DFT results

Experiment gives Gd (P63/mmc) a bulk modulus of 38 GPa (ultrasonic wave). According to BEEF-vdW, hcp Gd (space group P63/mmc) has a B0 of 33 GPa.
In the lab, La2Zr2O7 (Fd-3m) shows a bulk modulus of 171 GPa (pyrochlore, 298 K, value for fully dense material, ultrasonic pulse-echo). According to PBE0, La₂Zr₂O₇ pyrochlore has a B0 of 172 GPa.
Experimentally, AlTi4N3 (P63/mmc) has a bulk modulus of 185 GPa (sound velocities). At the r²SCAN+D3 level, 413 MAX phase AlTi₄N₃ shows a B0 of 220 GPa.
Experimentally, CuGaS2 (I-42d) has a bulk modulus of 94 GPa (chalcopyrite). At the BLYP level, chalcopyrite CuGaS₂ shows a B0 of 62 GPa.
Experiment gives Tb (P63/mmc) a bulk modulus of 38.7 GPa (α, close-packed hexagonal, 300 K). At the MS2 level, hexagonal close-packed Tb shows a B0 of 41 GPa.
At the AM05 level, Ca4GdO(BO3)3 (space group Cm) shows a B0 of 100 GPa.
According to r²SCAN+rVV10, cubic TlMnCl₃ has a B0 of 42 GPa.
According to optB86b-vdW, PdCrO₂ delafossite has a B0 of 177 GPa.